- trigonal Ga$_2$In$_4$SSe$_5$ [#156]: DD-r2SCANH calculated maximum gap around the Fermi energy 1.518 eV, calculated occupied-unoccupied gap 1.518 eV
- cubic FeIn$_{15}$P$_{16}$ [#217]: HSE06 calculated maximum gap around the Fermi energy 1.266 eV, calculated occupied-unoccupied gap 1.266 eV, highest spin moment of any atom 3.841 μ_B
- orthorhombic CaO$_5$V$_2$ [#59], manganese-on-vanadium substitution, sublattice concentration 1/8: DD-RSH-CAM (remark: doubtful) calculated maximum gap around the Fermi energy 3.392 eV
- thortveitite (scandium pyrosilicate) [#12], palladium-on-scandium substitution, sublattice concentration 1/8: HSE12 (remark: doubtful) calculated maximum gap around the Fermi energy 2.965 eV
- Mg2Cd2S3Se [Cmmm]: DD-RSH-CAM calculated maximum gap around the Fermi energy 1.398 eV, calculated occupied-unoccupied gap 1.398 eV
- InS$_3$Sc, neutral scandium vacancy defect in a sheet, supercell size: 20 atoms: BLYP (remark: doubtful: the cell, or its vacuum, may be too small for this result) calculated maximum gap around the Fermi energy 1.002 eV, calculated occupied-unoccupied gap 0.446 eV
- monoclinic Ba$_2$O$_3$Zn [#15], silicon-on-oxygen substitution (site 1 of 4), sublattice concentration 1/12: PBEsol calculated maximum gap around the Fermi energy 1.026 eV, calculated occupied-unoccupied gap 1.026 eV
- monoclinic SSe$_2$Sn$_2$Te [#12], chlorine-on-tellurium substitution, sublattice concentration 1/4: HSE06 calculated maximum gap around the Fermi energy 0.383 eV, calculated occupied-unoccupied gap 0.000 eV
- monoclinic Sb$_6$Se$_2$Te$_7$ [#8], neutral antisite tellurium on the selenium sublattice (6-fold site), supercell size: 45 atoms: HSE06+D3(BJ) calculated maximum gap around the Fermi energy 0.470 eV, calculated occupied-unoccupied gap 0.470 eV
- trigonal MgS$_3$Sr$_2$ [#164]: HSE06 calculated maximum gap around the Fermi energy 3.467 eV, calculated occupied-unoccupied gap 3.467 eV
- alpha-Cu3V2O8 [P-1], Ag substituting for Cu (5-fold site), 1 in 6: GAM calculated maximum gap around the Fermi energy 1.071 eV, calculated occupied-unoccupied gap 0.045 eV [observed: undoped Cu3V2O8 (P-1): band gap 2.18 eV (powder, diffuse reflectance)]
- PS$_9$Te$_2$Zr$_6$, free-standing 2D crystal, distant dopant pair: HSE06 calculated maximum gap around the Fermi energy 1.415 eV, calculated occupied-unoccupied gap 1.415 eV